DFT results

rhombohedral GaP (R-3m), under biaxial strain of -1% in the (11-20) plane by PBEsol -> volume 19.9 Å³ per atom; vs expt.: unstrained GaP (F-43m): volume = 20.24 Å³/atom (diffraction)
hexagonal BiSnNi3 (P-6m2) by PBE -> volume 16.7 Å³ per atom
InGa2AlS6 (Cm) by MACE-MPA-0 (machine-learned potential) -> volume 20.7 Å³ per atom
monoclinic Ge3Sb2Se3Te3 (C2/m), under biaxial strain of +2.4% in the (001) plane by MACE-MPA-0 (machine-learned potential) -> volume 28.6 Å³ per atom